Computed values

Compound	Symmetry	Case	Functional	Mean atomic volume [Å³/atom]	expt.
hexagonal PmCu3	P63/mmc, #194	-	r²SCAN	17	-
cubic Mn12Ru17	I-43m, #217	-	r²SCAN	13	-
SrLaMnSbO6	Pc	-	r²SCAN	13	-
hexagonal Hf2RuAl3	P63/mmc, #194	-	GGA-PBEsol	16	-
Tm-123 (TmBCO)	-	-	GGA-PBEsol	13	-
monoclinic Mg2Te3O8	C2/c, #15	-	r²SCAN	15	-
orthorhombic Ca2AgSi3	Fmmm, #69	-	r²SCAN	21	volume 21.55 Å³/atom (diffraction)
hexagonal Ir2B	P63/mmc, #194	-	rev-vdW-DF2	12	-
orthorhombic KSb3O4Cl2	Amm2, #38	-	r²SCAN+rVV10	18	-
hexagonal Ti2Ge	P-62m, #189	-	rev-vdW-DF2	16	-
Ag2GaBTe4	I-4	-	HSE	27	-
monoclinic zinc azide	C2, #5	-	r²SCANh	14	-
orthorhombic TaW	Imma, #74	-	r²SCAN	17	-
orthorhombic Fe5Pd	Cmmm, #65	-	r²SCAN	13	-
Ga2Ge2O7	P21/c	-	r²SCAN	12	-
Bi12RuO20	I23	-	HSE	16	-
Fe14CoSi	Cmmm	-	r²SCAN	12	-
cubic Hg12Ga	Im-3, #204	-	r²SCAN	26	-
tetragonal ScInS3	I41/amd, #141	-	HSE	23	-
B2 FeCo	Pm-3m	-	OFR2	11	volume 11.66 Å³/atom (diffraction)
tetragonal Fe5Al6	I4/mmm, #139	-	r²SCAN+rVV10	12	-
trigonal RbScMo2O8	P-3m1, #164	-	r²SCAN+rVV10	18	-
monoclinic Na3Mn2Cl8	C2/m, #12	-	r²SCAN+U+rVV10	23	-
orthorhombic Rb5ErO4	Pmmn, #59	-	r²SCAN+rVV10	24	-
orthorhombic TlCuZrSe3	Cmcm, #63	-	r²SCAN	24	-
monoclinic AgCd3Cl8	C2/m, #12	-	r²SCAN+rVV10	24	-
Zr2GeTe	P63/mmc	no spin	r²SCAN	23	-
hexagonal GdTa7O19	P-6c2, #188	-	r²SCAN	12	-
orthorhombic Y3MoO7	C2221, #20	-	r²SCAN+U	13	-
tetragonal NbO(AsO4)	P4/n, #85	-	r²SCAN	13	-
cubic Tb2MnSe4	Fd-3m, #227	-	r²SCAN	28	-
monoclinic SiSeS	P21/c, #14	-	optB86b-vdW	25	-